Simulation summary

At the PBE0 level, sulvanite-type TaCu3Se4 (P-43m, #215) (uniaxially strained by +1.6% along [111]) shows a calculated bandgap of 3.24 eV. Experiment gives unstrained TaCu3Se4 (P-43m) a band gap of 2.43 eV (powder, optical absorption).

At the r2SCAN level, Au3PdSr2Ge4 (Ibam, #72) (ordering with Ibam symmetry, 50% of pairs unlike) shows a calculated bandgap of 0.00 eV.